HfF2I2 (Cmmm), P = 1 GPa / PBE+D3(BJ) / V/N 29.7 A^3/atom
NbTiBa2S6 (P-3m1) / GGA-PBEsol / V/N 22.2 A^3/atom
In3Al3AsSb5 (Pmm2), +1% biaxial strain in the (001) plane / GGA-PBEsol / V/N 30.9 A^3/atom
2H delafossite AlAuO2 / GGA-PBEsol / V/N 11.1 A^3/atom
ordered Sn0.125Si0.875 (Amm2), -2% (001) biaxial strain / CHGNet 0.3.0 (machine-learned potential) / V/N 22.0 A^3/atom
full-Heusler SnMnNi2 / MACE-MPA-0 (machine-learned potential) / V/N 14.0 A^3/atom [experiment: volume = 13.85 Å³/atom (diffraction)]
AlTlSSe (R3m) / GGA-PBEsol / V/N 21.8 A^3/atom
wurtzite CdSe (P63mc), +1.6% biaxial strain in the (0001) plane / bond-order (force field) / V/N 28.1 A^3/atom [experiment: unstrained CdSe (P63mc): volume = 28.05 Å³/atom (diffraction)]
Al3Sc2BN6 (P3m1) / GGA-PBE / V/N 11.2 A^3/atom
Ti3WCN3 (P3m1) / CHGNet 0.3.0 (machine-learned potential) / V/N 10.1 A^3/atom
Y6TeO12 (R-3) / MACE-MPA-0 (machine-learned potential) / V/N 14.0 A^3/atom
ordered W0.5Mo0.5Al5 (P312), P = 16 GPa / r²SCAN / V/N 13.7 A^3/atom